Simulation summary

According to HSE06@PBE, orthorhombic ordered InTe0.75S0.25 [No. 65] has a computed smallest direct gap of 0.510 eV.
According to PW91, GaB2N2P [P3m1] has a hole mass (harmonic mean over directions) of 0.376 m_e.
According to PET-OMat-S (machine-learned potential), orthorhombic Ag3Cu3Sn2 [No. 25] (-2% biaxial strain parallel to (001)) has a volume of 17.0 Å³ per atom.
According to GFN1-xTB (tight binding), fcc Ti (pressure: 2 GPa) has an enthalpy relative to the P6/mmm structure of -163.6 meV/atom.
According to PBEsol, Ce2SnO6 [P-3m1] has a computed smallest direct gap of 1.675 eV.
According to LDA, trigonal InGaAsSb [No. 156] ([0001], [1-100] shear strain component = +1.5%) (remark: without LO-TO splitting) has a highest zone-center phonon of 246 cm⁻¹.
According to LDA, HfSSe [P3m1] has a volume of 22.0 Å³ per atom.
At the HSE06 level, tetragonal La2CdSe4 [No. 122] shows a computed band gap of 1.93 eV.
At the HSEsol level, ilmenite-type MnTiO3 (fixed ZnTiO3 cell) shows a largest spin moment on one atom of 4.497 μB. Measurements on unstrained MnTiO3 (trigonal, R-3) find an ordered moment of 4.55 μB (for Mn, 4.2 K).
At the PBEsol level, a sheet of GeGa2Te4 (remark: doubtful) shows a density of states within about 0.2 eV of the Fermi level of 0.225 states/eV per atom.
According to MACE-MPA-0 (machine-learned potential), a nanosheet of GaSe (+0.8% in-plane biaxial strain) has a lowest optical phonon at the zone centre (negative if imaginary) of 55.85 cm⁻¹.
At the PET-OMat-S (machine-learned potential) level, monoclinic Ta4Nb2N3 [No. 8] shows a lowest optical phonon at the zone centre (negative if imaginary) of 109.6 cm⁻¹.
At the LDA level, Ru [Fm-3m] shows a density of states within about 0.4 eV of the Fermi level of 1.021 states/eV per atom.
According to PBE, Suzuki-type Li6CoCl8 has a volume of 18.2 Å³ per atom. Experiment gives Li6CoCl8 (Fm-3m) a volume of 17.99 Å³/atom (diffraction).
According to PET-OMat-S (machine-learned potential), cubic Sn3AlN [No. 221] has an elastic constant C11 of 55.05 GPa, an elastic constant C12 of 58.21 GPa and an elastic constant C44 of 0.50 GPa.
At the r²SCAN level, trigonal ordered PbS0.5Se0.5 [No. 156] shows an elastic constant C11 of 53.85 GPa, an elastic constant C12 of 57.98 GPa, an elastic constant C13 of 10.52 GPa, an elastic constant C33 of 67.99 GPa and an elastic constant C44 of 12.66 GPa.